First-principles data

Task: estimate the HSE06 result for Y2Ge2O7 [C2/m, no. 12] (-1% biaxial strain in the (001) plane).
Answer: calculated band gap Eg 6.01 eV

Q: What does M06-SX give for Ti2La2O7 [C2/m, no. 12]?
A: The calculated band gap Eg is 6.00 eV.
When Ti2La2O7 (monoclinic perovskite, P21) is measured, the band gap is 3.8 eV.

Task: estimate the r2SCAN+SOC result for Cs2MgPbS4 [I-42m].
Answer: calculated band gap Eg 1.84 eV

Q: What does PBEsol give for Sn2PbSi [C2] (on the lattice of Sn2GeSi)?
A: The calculated band gap Eg is 0.00 eV.

Q: What does PBE0 give for γ-GaSe (-0.8% uniaxial strain along [11-20])?
A: The calculated band gap Eg is 2.60 eV.
As measured, unstrained GaSe (R3m) has a band gap of 2.1 eV (Photoluminescence).

Q: What does r2SCAN50 give for HgHI [P1, no. 1]?
A: The calculated band gap Eg is 4.57 eV.

Q: What does HISS give for CdBeSeTe [Pmm2, no. 25] (+1% biaxial strain in the (100) plane)?
A: The calculated band gap Eg is 2.04 eV.

Task: estimate the r2SCAN result for baddeleyite-type TiO2 [P21/c, no. 14] (+1.5% shear strain between [100] and [010]).
Answer: calculated band gap Eg 2.70 eV
Experiment gives unstrained TiO2 (phase not stated) a band gap of 3.0 eV (bulk).

Q: What does HSE06 give for TlLiNa2I4 [Cmmm, no. 65] (+1% biaxial strain in the (010) plane, other dimensions held)?
A: The calculated band gap Eg is 3.61 eV.

Task: estimate the revPBE0 result for Al4In2AsP3Sb2 [C2, no. 5].
Answer: calculated band gap Eg 1.82 eV

Q: What does rev-vdW-DF2 give for AgCdYCa [F-43m, no. 216]?
A: The calculated band gap Eg is 0.00 eV.

Q: What does HSE06 give for Ca2BaSeO6 [R-3, no. 148] (+2% biaxial strain in the (0001) plane, other dimensions held)?
A: The calculated band gap Eg is 4.34 eV.

Q: What does rVV10 give for Ta6Te3S [Amm2, no. 38] (-3% uniaxial strain along [010])?
A: The calculated band gap Eg is 0.00 eV.

Task: estimate the WC result for AuK2F [R-3m, no. 166] (on the lattice of Rb2AuF).
Answer: calculated band gap Eg 1.75 eV

Task: estimate the HISS result for Nb4TaN5 [P-6m2, no. 187].
Answer: calculated band gap Eg 0.00 eV

Q: What does r2SCAN+SOC give for PbPtAl2Sr [I4mm, no. 107]?
A: The calculated band gap Eg is 0.00 eV.

Q: What does OFR2 give for rhombohedral BN (+1% uniaxial strain along [11-20])?
A: The calculated band gap Eg is 4.10 eV.
When unstrained BN (3-layer polytype, R3m) is measured, the optical gap is 5.95 eV (8 K, micro-photoluminescence).

Task: estimate the PBEsol+DMFT result for NbZrSi [Ima2, no. 46].
Answer: calculated band gap Eg 0.00 eV

Task: estimate the HSE06 result for Sc4Al2CN [P-3m1].
Answer: calculated band gap Eg 0.00 eV

Q: What does DD-RSH-CAM give for LuCuO2 [P63/mmc]?
A: The calculated band gap Eg is 4.90 eV.

Task: estimate the mBEEF result for RbCl2 [I4/mmm].
Answer: calculated band gap Eg 3.15 eV

Q: What does AM05 give for Si2Al [P4/mmm] (on the lattice of Ga2Al)?
A: The calculated band gap Eg is 0.00 eV.

Q: What does HSE06 give for B2PSb [R3m, no. 160]?
A: The calculated band gap Eg is 0.88 eV.

Q: What does HSE06 give for Mg2PtZn3 [R-3m]?
A: The calculated band gap Eg is 0.00 eV.